Simulation summary

Q: What does r2SCAN+rVV10 give for orthorhombic Zn2SiO5 (Imm2)?
A: The net spin moment is 0.0 μB per atom.

Task: estimate the r2SCAN+rVV10 result for ThCu2 (P6/mmm).
Answer: net spin moment 0.0 μB per atom

Q: What does r2SCAN meta-GGA give for tetragonal Ti3Pd12Hg (P4/mmm)?
A: The E_form is -0.6 eV atom⁻¹.

Task: estimate the r2SCAN+U result for O3-KCrO2.
Answer: mean atomic volume 12 Å3/atom
In experiments on KCrO2 (R-3m), the volume is 11.97 Å³/atom (diffraction).